Simulation summary

With r2SCAN meta-GGA, we obtain for Al3BN2As2 [P3m1] (cell parameters taken from Al3BN2P2) a mean distance to the nearest neighbour of 1.887 Å and a mean distance from the As site to its first shell of neighbours of 2.192 Å. With r2SCAN meta-GGA, we obtain for Ba2CuO3 [Immm] (+1% strain along the [001] axis, no transverse cell relaxation) a mean distance to the nearest neighbour of 2.203 Å, a shortest distance from Cu to its first shell of neighbours of 1.923 Å and a longest distance from Cu to its first shell of neighbours of 2.058 Å. Calculations on KVF2Cl2 [P4/mmm] with DFT (PBEsol) yield a net moment of 0.3 μB per atom. Calculations on CuSiAsS [R3m] with DFT (PBEsol) yield an energy of formation of -0.3 eV per atom. With r2SCAN meta-GGA, we obtain for Pb4CGe3 [P-4m2] (biaxial ε∥ = -1.5%, (001) plane) a strain normal to the (001) plane of 1.694 %. Calculations on VNb2 [Cmmm] with MS1 yield a computed band gap of 0.0 eV. With MACE-MPA-0 (machine-learned potential), we obtain for ordered CsNa0.5Li0.5ZnO2 [Cm] (remark: without LO-TO splitting) a top optical phonon of 574 cm⁻¹. With DFT (PBEsol), we obtain for GaAl2N2P [P2_1] (remark: without LO-TO splitting) a top optical phonon of 669 cm⁻¹. Calculations on cadmium germanium phosphide chalcopyrite with PET-OMat-S (machine-learned potential) yield an energy of formation of -0.1 eV per atom. When it is measured, the formation enthalpy is -97.2 kJ/mol. With PBE0, we obtain for TlTeO3F [P2_1/m] a computed band gap of 3.3 eV. Calculations on Sr2Cr3As2O2 [I-4m2] (at 8 GPa) with PBEsol+DMFT yield a largest lasting moment of a d shell in the paramagnet of 3.435 μB and a largest instantaneous moment of a d shell of 3.666 μB. With MACE-MPA-0 (machine-learned potential), we obtain for γ-iron disilicide (biaxial ε∥ = -1%, (111) plane) (remark: without LO-TO splitting) a top optical phonon of 282 cm⁻¹. Calculations on ordered Sn0.25Si0.75 [Pmmn] with evGW0@r2SCAN yield a computed band gap of 0.9 eV. With r2SCAN meta-GGA, we obtain for In2AlP2As [Cm] (2 GPa) (remark: without LO-TO splitting) a top optical phonon of 420 cm⁻¹. With DFT (PBEsol), we obtain for BaZnSi [P63/mmc] a volume of 26 Å³ per atom. Measurements on it find a volume of 26.90 Å³/atom (diffraction). Calculations on ordered Ti2CoAl1.5Ga1.5 [I4/mmm] with DFT (PBEsol) yield a bulk modulus of 140 GPa.